Calculations on VSn3Se5Te3 in #156 with HSE06 yield a calculated VBM–CBM gap of 0.0 eV.
With r2SCAN0, we obtain for HfSi2O6 in #21 (under 5 GPa) a calculated VBM–CBM gap of 7.8 eV.
Calculations on SrYFe2O5 in P4/mmm with PBEsol+SOC yield a calculated VBM–CBM gap of 0.0 eV.
With PBEsol, we obtain for MgAuSb in #186 a calculated VBM–CBM gap of 0.0 eV.
Calculations on 2H-YCuO2 with evGW0@r2SCAN yield a calculated VBM–CBM gap of 4.1 eV. Experimentally, YCuO2 (phase not stated) has an optical gap of 3.5 eV.
With r2SCAN+D3(BJ), we obtain for ScICl in P1 (Cm order) a calculated VBM–CBM gap of 0.0 eV.
With r2SCAN0, we obtain for CdZnSSe in P63mc (-2% biaxial strain in the (10-10) plane) a calculated VBM–CBM gap of 3.2 eV. Experiment gives Cd0.5Zn0.5S0.5Se0.5 (wurtzite, P63mc) a band gap of 2.45 eV (film, 300 K, optical transmission).
With HSE06, we obtain for SrScS2 in #166 a calculated VBM–CBM gap of 0.0 eV.
With r2SCAN, we obtain for Ti5W4 in #139 a calculated VBM–CBM gap of 0.0 eV.
With MN15-L, we obtain for CaLaPt2Ni6B2 in P6/mmm (+2% biaxial strain in the (0001) plane) a calculated VBM–CBM gap of 0.0 eV.
With HSE06+D3, we obtain for C10H5Cl2NO2 in #2 (under 2 GPa) a calculated VBM–CBM gap of 3.7 eV.
Calculations on NbAs2 in #12 with LC-ωPBE yield a calculated VBM–CBM gap of 2.7 eV. Measurements on it find a band gap of 0 eV (a metal, no gap).
With HSE06, we obtain for GaAl7P2As6 in #6 ((100) in-plane biaxial strain of +2%, no out-of-plane cell relaxation) a calculated VBM–CBM gap of 2.0 eV.
With MS2, we obtain for Li2Al2SeTe3 in #5 a calculated VBM–CBM gap of 2.8 eV.
With HSE06, we obtain for BeAs2 in C2/c (at 16 GPa) a calculated VBM–CBM gap of 0.9 eV.
Calculations on La2Pt2In in #127 with r2SCAN+SOC yield a calculated VBM–CBM gap of 0.0 eV.